Simulation summary

## trigonal Cd1 S3 Zn2 in P3m1
HSE06 hybrid DFT results
theoretical max. energy gap near EF: 2.448 eV
theoretical HOMO-LUMO gap: 2.448 eV

## Na3Cl2Br in P-6m2
HSE06 hybrid DFT results
theoretical E_gap: 5.1 eV

## trigonal Al1 As1 Ga2 P2 in P3m1
PBE0 results
theoretical max. energy gap near EF: 2.906 eV
theoretical HOMO-LUMO gap: 2.906 eV

## tetragonal ordered Mg0.5Zn0.5F2 in P-421m, lithium-for-zinc substitution (Li_Zn), 1 in 4
DFT (PBE) results
highest spin magnetic moment among all atomic sites: 0.105 Bohr magnetons

## monoclinic Cu1 Ni1 in C2/m, (1 1 0) facet, 9.5 Å film
WC results
density of states N(E) averaged over approximately EF ± 0.2 eV: 1.187 states/eV per atom
spin polarization near the Fermi level: -62.22 %
highest spin magnetic moment among all atomic sites: 0.548 Bohr magnetons

## orthorhombic NiSi in Pnma, (0 0 1) facet, 14.0 Å film
PET-OMat-S (machine-learned potential) results
specific surface energy: 1.8 J/m2

## wurtzite GaP
DFT (PBE) results
V/N: 21 Å3/atom
observed: GaP (F-43m): volume 20.24 Å³/atom (diffraction)

## α-CuInSe2, (1 1 0) facet, 4.1 Å film
DFT (PBEsol) results
ionization energy: 5.3 eV
observed: CuInSe2 (I-42d): ionisation energy 5.65 eV (single crystal, (011) face, photoelectron spectroscopy)

## cubic In4 Mg1 S8 Zn1 in F-43m
DFT (PBE) results
volumetric mass density: 4.236 g/cm^3
nearest-neighbor distance averaged over all atoms: 2.499 Å
lattice parameter along the a axis: 10.81 Å
mean separation ⟨d⟩ between magnesium and its 4 closest neighbors: 2.469 Å
mean separation ⟨d⟩ between zinc and its 4 closest neighbors: 2.427 Å

## monoclinic Nb1 Se4 W1 in C2/m, two-dimensional structure, 1 layer
PBE+D3(BJ) results
cleavage energy Ecl: 0.6 J/m2

## zinc-blende CdSe in F-43m
PBE0@PBE results
theoretical E_gap: 2.2 eV
observed: band gap 1.7 eV (zincblende, 300 K)

## hcp Zr
r2SCAN meta-GGA results
density of states N(E) averaged over approximately EF ± 0.2 eV: 0.850 states/eV per atom
average vF: 3.750 10⁵ m/s